Calculated properties

* Mo [Im-3m]: SevenNet-0 (machine-learned potential) bulk modulus B 252 GPa; vs experiment: bulk modulus = 263 GPa (bcc, polycrystal)
* SnO2, 2D sheet, -1% uniaxial strain in its plane, at right angles to a shortest lattice vector: rSCAN (remark: doubtful) mh* (harmonic average over directions) 3.594 m_e
* YScN2 [P4/mmm]: WC ΔEf -1.91 eV atom⁻¹
* MoSeTe, 2D sheet: LDA CBM depth below vacuum 3.91 eV
* Pt4Ni2Ge3 [Amm2], +1% uniaxial strain along [001]: PET-OMat-S (machine-learned potential) (remark: doubtful: it relaxed to a cell whose proportions differ from the given one's by over 8%) strain energy Es 0.239 meV/atom, uniaxial stress (tension positive) 0.563 GPa
* CuBiOTe [P4/nmm], -1% biaxial strain in the (001) plane: GGA-PBE a-axis length 4.020 Å, cell parameter along the c axis 9.838 Å, mass density 8.692 g/cc, mean nearest-neighbour distance 2.517 Å, shortest bond length from Bi to its first coordination sphere 2.366 Å, maximum first-shell bond length around bismuth 2.366 Å; vs experiment: unstrained CuBiOTe (P4/nmm): a = 4.035, c = 9.516 Å (polycrystal, X-ray diffraction)
* Li2TiO3 [Immm], +2.25% shear strain between [001] and [100]: GGA-PBE calculated VBM–CBM gap 2.16 eV
* Ge3Si [P-6m2], +3% uniaxial strain along [0001]: HSEsol calculated lowest direct bandgap 1.060 eV
* In2BN3 [P6_3mc]: LDA conduction-band effective mass 0.11 m_e
* CaB6 [Pm-3m], on the lattice of LaB6: GGA-PBE (remark: doubtful: differences from other cells or methods may come from unequal k-meshes, smearings or other settings) lowest zone-center optical phonon frequency (negative if imaginary) 116.0 cm⁻¹
* Hf3SiNb2N6 [P-3m1], +1.5% uniaxial strain along [11-20]: revPBE density of electronic states g(E) within roughly 0.4 eV on either side of the Fermi level 0.335 states/eV per atom
* MgO [R-3m], +1% biaxial strain in the (0001) plane: PET-MAD-S 1.6 (machine-learned potential) volume 9.5 Å3/atom; vs experiment: unstrained MgO (Fm-3m): volume = 9.34 Å³/atom (diffraction)
* Ba5As3H [P63/mcm]: GGA-PBEsol ΔEf -1.01 eV atom⁻¹
* PtPd2Co3Si3 [Amm2]: MACE-MPA-0 (machine-learned potential) (remark: without LO-TO splitting) top zone-centre optical mode 352 cm⁻¹
* As2Se3, 2D sheet, +1.6% uniaxial strain along a shortest lattice vector: GGA-PBE CBM depth below vacuum 3.33 eV
* vacancy-ordered double perovskite K2PtBr6: HSE06 calculated VBM–CBM gap 2.17 eV
* NbP [I4_1md], -3% biaxial strain in the (100) plane: PET-MAD-S 1.6+D3(BJ) (machine-learned potential) (remark: without LO-TO splitting) top zone-centre optical mode 398 cm⁻¹; vs experiment: unstrained NbP (non-centrosymmetric body-centred tetragonal (NbAs type), I41md): highest zone-centre phonon = 389.2 cm⁻¹ (single crystal, 300 K, polarized micro-Raman)
* TiO2 [P3_121]: GGA-PBE calculated VBM–CBM gap 3.33 eV; vs experiment: TiO2 (anatase, I41/amd): band gap = 3.2 eV
* ScGaMgO4 [R3m]: SevenNet-l3i5+D3(BJ) (machine-learned potential) ΔEf -2.76 eV atom⁻¹
* WMo [Cmmm], -0.8% uniaxial strain along [001]: AM05 lowest zone-center optical phonon frequency (negative if imaginary) 148.1 cm⁻¹
* AlB5N6 [P-62m]: PBE+D3(BJ) a-axis length 4.528 Å, cell parameter along the c axis 6.364 Å, mass density 2.425 g/cc, mean nearest-neighbour distance 1.486 Å, shortest bond length from B to its first coordination sphere 1.411 Å, maximum first-shell bond length around boron 1.519 Å
* MnNi3F8 [P2/m], -2.4% biaxial strain in the (001) plane: GGA-PBEsol maximum site-projected spin moment 4.392 μB, strain energy Es 4.963 meV/atom, mean in-plane stress σ∥ (positive = tensile) -2.608 GPa
* rhombohedral Bi2Se3 [R-3m]: GFN1-xTB (tight binding) single-crystal elastic constant C44 15.99 GPa, VRH Poisson's ratio 0.330
* Ge5SiN8 [R-3m]: GGA-PBE a-axis length 5.827 Å, cell parameter along the c axis 14.25 Å, mass density 5.984 g/cc, mean nearest-neighbour distance 1.930 Å, shortest bond length from Si to its first coordination sphere 1.936 Å, maximum first-shell bond length around silicon 1.936 Å